Computed values

Formula & Symmetry & Functional & Result & expt. \\
\hline
RbWOBr$_{4}$ & #12 & r2SCAN+U+rVV10 & a-axis hole effective mass 1.5 mₑ; m$_{h}$* along b 12 mₑ; hole effective mass perpendicular to the ab plane 16 mₑ & - \\
NaScCl$_{4}$ & #15 & r2SCAN+rVV10 & a-axis hole effective mass 1.2 mₑ; m$_{h}$* along b 3.4 mₑ; hole effective mass perpendicular to the ab plane 16 mₑ & - \\
Cs$_{2}$CdU$_{3}$S$_{8}$ & #160 & r2SCAN+rVV10 & basal-plane hole effective mass 14 mₑ & - \\
SrGa$_{2}$S$_{4}$ (strontium thiogallate) & #70 & r²SCAN & hole mass parallel to the c-axis 0.59 mₑ; a-axis hole effective mass 1.7 mₑ; m$_{h}$* along b 3.4 mₑ & - \\
SrNpBr6 & R-3 & r2SCAN+rVV10 & basal-plane hole effective mass 7.6 mₑ; hole mass parallel to the c-axis 3.0 mₑ & - \\
C$_{2}$H$_{8}$Cl$_{2}$N$_{4}$O$_{2}$Zn & #2 & r2SCAN+rVV10 & hole effective mass m$_{h}$* at 16° from [001] 3.8 mₑ; hole effective mass along a direction 20° from [110] 11 mₑ; hole mass 25° off the (010) normal 24 mₑ & - \\
α-vanadium pentoxide & #59 & r2SCAN+rVV10 & hole mass parallel to the c-axis 1.1 mₑ; a-axis hole effective mass 4.7 mₑ; m$_{h}$* along b 13 mₑ & - \\
HfSe3 & P21/m & r2SCAN+rVV10 & m$_{h}$* along b 0.30 mₑ; a-axis hole effective mass 1.8 mₑ; hole effective mass perpendicular to the ab plane 3.4 mₑ & hole mass = 0.27 m_e (along b, nano-ARPES) \\
CaYPS & R3m & r²SCAN & basal-plane hole effective mass 0.55 mₑ; hole mass parallel to the c-axis 0.80 mₑ & - \\
Sr$_{2}$BiCrO$_{6}$ & #12 & r2SCAN+U & m$_{h}$* along b 2.2 mₑ; hole effective mass along a direction 26° from [101] 2.2 mₑ; hole effective mass along a direction 8° from [10$\bar{1}$] 3.5 mₑ & - \\
Hg6Ge2O7 & C2/m & r²SCAN & hole mass parallel to the c-axis 0.58 mₑ; m$_{h}$* along b 2.1 mₑ; m$_{h}$* normal to the bc plane 7.7 mₑ & - \\
LT-zirconium molybdate & - & r²SCAN & hole mass parallel to the c-axis 2.3 mₑ; m$_{h}$* along b 5.0 mₑ; a-axis hole effective mass 6.8 mₑ & - \\
C$_{8}$H$_{6}$N$_{2}$O$_{2}$ & #2 & r2SCAN+rVV10 & m* of holes at 8° from the a-axis 2.5 mₑ; hole effective mass m$_{h}$* at 4° from [010] 5.1 mₑ; effective mass of holes at 4° to the ab-plane normal 26 mₑ & - \\
CsEuVS$_{4}$ & #11 & r2SCAN+rVV10 & m$_{h}$* along b 23 mₑ; a-axis hole effective mass 37 mₑ & - \\
C6H4BrNO2Pb & C2/c & r2SCAN+rVV10 & hole effective mass along a direction 8° from [101] 3.2 mₑ; hole effective mass along a direction 15° from [10$\bar{1}$] 3.5 mₑ; m$_{h}$* along b 41 mₑ & - \\
CaYMo$_{2}$O$_{6}$ & #6 & r2SCAN+U & hole effective mass along a direction 2° from [10$\bar{1}$] 3.0 mₑ; m$_{h}$* along b 5.9 mₑ; hole effective mass along a direction 5° from [101] 9.8 mₑ & - \\
Cs$_{2}$ZrP$_{2}$ & #72 & r2SCAN+rVV10 & hole mass parallel to the c-axis 0.21 mₑ; m$_{h}$* along b 0.83 mₑ; a-axis hole effective mass 2.5 mₑ & - \\
GeS (germanium monosulfide) & #83 & r2SCAN+rVV10 & basal-plane hole effective mass 2.1 mₑ; hole mass parallel to the c-axis 2.7 mₑ & GeS (orthorhombic layered, Pnma): hole mass = 1.59 m_e (along b, 77 K, ARPES), hole mass = 2.44 m_e (along c, 77 K, ARPES) \\
Ca4Si3O9(OH)2 & Ama2 & r²SCAN & m$_{h}$* along b 35 mₑ; hole mass parallel to the c-axis 39 mₑ & - \\
cobaltaustinite (CaCo(AsO$_{4}$)(OH)) & - & r2SCAN+U & a-axis hole effective mass 1.1 mₑ & - \\
Bi2CuUS6 & R3 & r2SCAN+rVV10 & basal-plane hole effective mass 2.6 mₑ; hole mass parallel to the c-axis 4.9 mₑ & - \\
C$_{6}$H$_{9}$N$_{3}$S$_{3}$ & #176 & r2SCAN+rVV10 & basal-plane hole effective mass 24 mₑ; hole mass parallel to the c-axis 1.4 mₑ & - \\
LaCe$_{3}$O$_{4}$Br$_{4}$ & #38 & r2SCAN+rVV10 & m$_{h}$* along b 24 mₑ & - \\
čejkaite (sodium uranyl tricarbonate) & #9 & r²SCAN & m$_{h}$* along b 30 mₑ; a-axis hole effective mass 40 mₑ & - \\